{"formula": "MnFeAuAl", "sg": "F-43m", "case": "on the lattice of MnFeNiAl", "xc": "MACE-MPA-0 (machine-learned potential)", "bulk elastic modulus [GPa]": 301}
{"formula": "PtAu", "sg": "#187", "xc": "PBE", "bulk elastic modulus [GPa]": 175}
{"formula": "tetragonal ZrOS", "sg": "P4/nmm", "case": "+1% uniaxial strain along [110]", "xc": "HSE06@PBE", "computed min. direct gap [eV]": 1.807}
{"formula": "Sc3AlN4", "sg": "Cmmm", "case": "-1% uniaxial strain along [001]", "xc": "PW91", "computed VBM–CBM gap [eV]": 0.2}
{"formula": "BaAg2ZrTe4", "sg": "#35", "case": "uniaxial [010] strain of -0.5%", "xc": "AM05", "CBM effective mass [m0]": 0.51}
{"formula": "ZrTi2N3", "sg": "#139", "case": "-2% isotropic strain within the (001) plane", "xc": "PET-MAD-S 1.6 (machine-learned potential)", "remark": "without LO-TO splitting", "highest phonon wavenumber at q = 0 (without LO–TO splitting) [cm^-1]": 621}
{"formula": "BC2As", "sg": "#25", "xc": "PBEsol", "electronic density of states near the Fermi level (within about 0.2 eV) [states/eV per atom]": 0.019}
{"formula": "potassium hexafluorocobaltate(III)", "sg": "#225", "case": "ε_biax = +4.5% in the (001) plane, all other strains zero", "xc": "rSCAN", "magnetization M [μB/atom]": 0.4}
{"formula": "SnGe2SeTe2", "sg": "P3m1", "xc": "r2SCAN", "computed VBM–CBM gap [eV]": 0.6}
{"formula": "TaNbO5", "sg": "Pmn21", "case": "+1.5% uniaxial strain along [001]", "xc": "r2SCAN", "distance from oxygen to the furthest atom in its first coordination sphere [Å]": 2.265, "average transverse strain [%]": -0.502}
{"formula": "SrCo3Ir4O12", "sg": "Im-3", "xc": "PBE+U", "volume per atom [A^3/atom]": 11}
{"formula": "Ba2ZrSnO6", "sg": "#123", "case": "uniaxial [100] strain of +0.5%", "xc": "PBEsol", "remark": "doubtful", "reciprocal of the direction-averaged inverse hole effective mass [m0]": 1.327}
{"formula": "zinc-blende mercury sulfide", "xc": "r²SCAN+SOC", "volume per atom [A^3/atom]": 26, "measured": "volume 25.05 Å³/atom (diffraction)"}
{"formula": "Ba2SrTi3O9", "sg": "#65", "case": "uniaxial [100] strain of -1.6%", "xc": "r2SCAN", "strain energy [meV atom⁻¹]": 3.257, "σ_uniaxial (tensile > 0) [GPa]": -4.975}
{"formula": "KLi6BiO6", "sg": "#166", "case": "uniaxial [1-100] strain of +1%", "xc": "PBEsol", "CBM effective mass [m0]": 0.49}
{"formula": "Ge2Si", "sg": "#12", "case": "-0.5% isotropic strain within the (001) plane", "xc": "GW (G0W0 from PBEsol)", "computed min. direct gap [eV]": 1.492}